## BiAsSb2S3Te3 [Pm]
r²SCAN+D3(BJ) results
atomic volume: 28 A^3/atom

## Ba2FeTaO6 (barium iron tantalate) [P4/mmm], biaxial ε∥ = +1.6%, (001) plane
GAM results
remark: not the ground state
atomic volume: 14 A^3/atom

## AlIr2Cu21 intermetallic [P2/m]
r²SCAN results
atomic volume: 12 A^3/atom

## URuGa5 intermetallic [P4/mmm]
r²SCAN results
atomic volume: 18 A^3/atom

## TiSn2S6 [P-31m]
rev-vdW-DF2 results
atomic volume: 22 A^3/atom

## silver tin thallium sulfide (AgSnTlS3) [Cmcm]
PET-OMAD-S (machine-learned potential) results
atomic volume: 23 A^3/atom

## Mn2Pd3Ag4Au2 intermetallic [C2/m], NM calculation
GGA-PBEsol results
atomic volume: 15 A^3/atom

## SnAg2MgTe3Se [Cm], Cm-ordered, unlike-pair fraction 50%
GGA-PBEsol results
atomic volume: 31 A^3/atom

## Ta2TiMo9 [Immm]
HSE results
atomic volume: 16 A^3/atom

## CdTi4SiC2 [P-6m2]
r²SCAN+SOC results
atomic volume: 14 A^3/atom

## ordered Cd0.4Hg0.6Te [I-4m2]
Stillinger-Weber (force field) results
atomic volume: 34 A^3/atom

## barium bismuth oxide (Ba2Bi2O5) [Ima2], biaxial ε∥ = -4.5%, (001) plane
GGA-PBEsol results
atomic volume: 18 A^3/atom

## Ti5Zn2Al intermetallic [I4/mmm]
PET-MAD-S 1.6 (machine-learned potential) results
atomic volume: 16 A^3/atom

## A15 Mo3Pt [Pm-3n], +2% biaxial strain in the (001) plane
MEAM (force field) results
atomic volume: 15 A^3/atom
measured: unstrained Mo3Pt (Pm-3n): volume = 15.50 Å³/atom (diffraction)

## gold silver fluoride (AuAgF6) [P-3]
r²SCAN results
atomic volume: 17 A^3/atom

## 1T-silicon ditelluride, -1.2% uniaxial strain parallel to [1-100]
r²SCAN+D3(BJ) results
atomic volume: 28 A^3/atom